hexagonal gallium monoarsenide (P6$_{3}$/mmc, no. 194); PET-OMAD-S (machine-learned potential); volume: 19 Å³/atom; vs observed: GaAs (F-43m): volume 22.59 Å³/atom (diffraction)